Calculated properties

Zr₃Ni₄Ge₄ [Immm, no. 71], biaxial ε_∥ = -1.2%, (001) plane by r2SCAN → cell length a 3.871 angstrom, unit-cell parameter b 6.422 angstrom, unit cell dimension c 13.04 angstrom, theoretical density 8.189 g/cm³, average distance from each atom to its closest neighbor 2.485 angstrom, smallest first-neighbour distance of germanium 2.371 angstrom
Na₆AsPS₈ [Pm, no. 6], uniaxial strain ∥ [001]: +1% by vdW-DF-cx (remark: doubtful) → electron band mass 1.94 m_e
Ni2ZrTi [C2/m] by HSE06 → computed energy band gap 0.0 eV
C22H10Cl4N2 [P-1], at 4 GPa by HSE06+D3(BJ) → atomic volume 10 Å³ per atom [measured: C22H10Cl4N2 (P-1) at ambient pressure: volume = 12.57 Å³/atom (174 K, diffraction)]
BaLuTe2Br [P4/mmm] by HSE06 → bulk elastic modulus 39 GPa
In₂Ni₃As [R-3m, no. 166] by LDA → DOS within ~0.2 eV of E_F 0.496 states/eV per atom
awaruite (Ni₃Fe) by PET-OMat-S (machine-learned potential) → polycrystalline shear modulus in the Voigt-Reuss-Hill approximation 95.16 GPa, Young's modulus (Voigt–Reuss–Hill average) 238.5 GPa, C11 237.9 GPa, C12 122.8 GPa, C44 133.3 GPa, Poisson's ratio (Hill) 0.253 [measured: C11 = 246 GPa (298 K), C12 = 148 GPa (298 K), C44 = 124 GPa (298 K)]
Sr₂AsI [R-3m, no. 166] by SevenNet-l3i5 (machine-learned potential) → ΔE_f -1.5 eV per atom
PbNb₆Se₁₆ [Amm2, no. 38] by TASK → DOS within ~0.4 eV of E_F 0.337 states/eV per atom
RbPbCl₃ [R-3, no. 148] by HSE06 → computed minimum vertical band gap 4.742 eV, hole effective mass m_h* harmonically averaged over directions 3.683 m_e
CsGaSe₂ [Immm, no. 71], pressure: 8 GPa by LDA → median optical transition energy E_med 5.505 eV
Hf₂Ti₂IrCu [P4/mmm, no. 123] by r2SCAN → computed energy band gap 0.0 eV